* In2MnTeO8 in Cmmm, orthorhombic: r2SCAN+U largest spin moment within a sphere 2.64 μB
* Ta2MnS6 in P-1, triclinic: r2SCAN+rVV10 largest spin moment within a sphere 4.14 μB
* Fe2TlKCl8 in C2/m, monoclinic: r2SCAN+U+rVV10 largest spin moment within a sphere 3.90 μB
* Pd2Cr in Pnma, orthorhombic: r2SCAN largest spin moment within a sphere 3.37 μB, best other order less best altermagnet -113 meV per magnetic atom
* Cr2Pd8Cu in C2/m: r2SCAN largest spin moment within a sphere 3.19 μB
* Co3Zn2O8 in P-1, triclinic: r2SCAN+U largest spin moment within a sphere 1.01 μB
* V6MgO5F19 in P1, triclinic: r2SCAN+U+rVV10 largest spin moment within a sphere 0.82 μB
* ordered V3Ga0.5Al0.5 in Pm-3, cubic: r2SCAN largest spin moment within a sphere 1.17 μB
* MnN4H8Cl2 in C2/m, monoclinic: r2SCAN+rVV10 largest spin moment within a sphere 4.26 μB
* Au2Gd in I4/mmm, tetragonal: r2SCAN largest spin moment within a sphere 7.09 μB
* OsCa3LiO6 in R-3c, rhombohedral: r2SCAN largest spin moment within a sphere 1.32 μB, mean spin splitting in the top 1 eV of filled states 0.006 eV, mean spin splitting in the bottom 1 eV of empty states 0.006 eV, best other order less best altermagnet 14 meV per magnetic atom; vs expt.: ordered moment = 2.2 μB (for Os, neutron powder diffraction)
* FeBaF5 in C2/c, monoclinic: r2SCAN+U largest spin moment within a sphere 4.06 μB, best other order less best altermagnet -0.5 meV per magnetic atom
* infinite-layer CuCaO2: r2SCAN+U largest spin moment within a sphere 0.55 μB; vs expt.: ordered moment = 0.51 μB (for Cu)
* AgMg2Gd in Fm-3m, cubic: r2SCAN largest spin moment within a sphere 7.37 μB
* U2PaK3As6 in C2/m, monoclinic: r2SCAN+rVV10 largest spin moment within a sphere 1.65 μB
* Mn3F10 in P-1, triclinic: r2SCAN+U largest spin moment within a sphere 3.30 μB